Computed values

KI (space group Fm-3m) by HSE06+D3 => C33 40.1 GPa, C44 3.4 GPa, C66 3.4 GPa [experimental value: C44 = 3.7 GPa (rocksalt)]
Li3NiCoMnO6 (space group C2) by LAK => formation enthalpy -1.96 eV/atom
CsSmGeSe4 (space group P212121) by revPBE+D3 => length of lattice vector a 6.667 Å, cell parameter along the b axis 7.026 Å, unit-cell parameter c 18.352 Å [experimental value: a = 6.707, b = 7.067, c = 18.334 Å (298 K, diffraction, on the paper's own axes)]
ThCr2Si2-type BaPd2As2 by r²SCAN => length of lattice vector a 4.500 Å, unit-cell parameter c 10.506 Å [experimental value: a = 4.489, c = 10.322 Å (ThCr2Si2-type tetragonal, single crystal, 300 K, powder X-ray diffraction)]
yellow-phase CsSnI3 (space group Pnma), on the r2SCAN+rVV10 structure by CAM-B3LYP => calculated smallest direct gap 5.28 eV
zinc-blende ZnSe by BEEF-vdW => length of lattice vector a 5.776 Å [experimental value: a = 5.668 Å (cubic, 300 K)]
cubic Cu3N by B3LYP => length of lattice vector a 3.870 Å [experimental value: a = 3.807 Å (ReO3 type)]
Mn5Si3-type Zr5Si3 by BLYP => V/N 20.1 Å³ per atom [experimental value: volume = 18.71 Å³/atom (diffraction)]